SevenNet-l3i5 (machine-learned potential) predicts that YSc2In2N5 in Cm has an atomic volume of 12.9 Å3/atom.

GW (G0W0@PBE) gives BaBrI in F-43m (at 4 GPa) a calculated lowest direct bandgap of 5.657 eV. Measurements on BaBrI (Pnma) at ambient pressure find an optical gap of 5.3 eV (78 K).

PBEsol gives HfTi3O8 in P-42m an atomic volume of 9.9 Å3/atom.

PBEsol gives A15 V3Ge (at the lattice parameters of V3Si) a mean density of states in a window of roughly ±0.2 eV centred on EF of 1.519 states/eV per atom and a maximum local spin moment of 0.000 μ_B.

optB88-vdW predicts that AgAuSe in Cmcm (remark: doubtful: it relaxed to a cell whose proportions differ from the given one's by over 8%) has a lowest ω_opt(Γ) (< 0 if imaginary) of 35.76 1/cm.

PBE predicts that a nanosheet of TlBr has an E_vac − E_CBM of 2.43 eV.

vdW-DF-C09 predicts that RhPt in R-3m has a calculated band gap of 0.00 eV.

PBE predicts that a sheet of CrPS4 (-0.5% biaxial strain in its plane) has a maximum local spin moment of 3.119 μ_B.

PBE gives GeSi2N4 in Cc (-0.8% axial strain in the [100] direction) a distance from silicon to the furthest atom in its first coordination sphere of 1.786 Å and an average transverse strain of 0.276 %.

MACE-MPA-0 (machine-learned potential) predicts that ScAl3O6 in P-3m1 (remark: without LO-TO splitting) has a highest optical phonon frequency at Γ of 732 1/cm.

PBE predicts that ZrTa2N3 in C2/m (at 2.5 GPa) has a mean density of states in a window of roughly ±0.4 eV centred on EF of 0.386 states/eV per atom.

PBE+D3(BJ) predicts that Mg2CdCaSe4 in Cm (+3% biaxial strain in the (001) plane) has a calculated lowest direct bandgap of 1.773 eV.

PBEsol gives C7Si in P3m1 a formation energy of 0.35 eV/atom.

PBEsol gives Zr2Rh4AlAs in R-3m a formation energy of -0.78 eV/atom.

PBEsol gives cubic ZnIn2S4 in Fd-3m a lattice parameter a of 10.58 Å, a crystal density of 4.749 g/cm^3 and a ⟨dNN⟩ of 2.431 Å. Measurements on ZnIn2S4 (Fd-3m) find a = 10.622 Å and a density of 4.74 g/cm³ (spinel, prepared at 40 kbar and 670 K, quenched).

PBE gives beta-LiAl in Fd-3m a calculated band gap of 0.00 eV. Measurements on it find a band gap of 0 eV (NaTl type, metallic, no gap).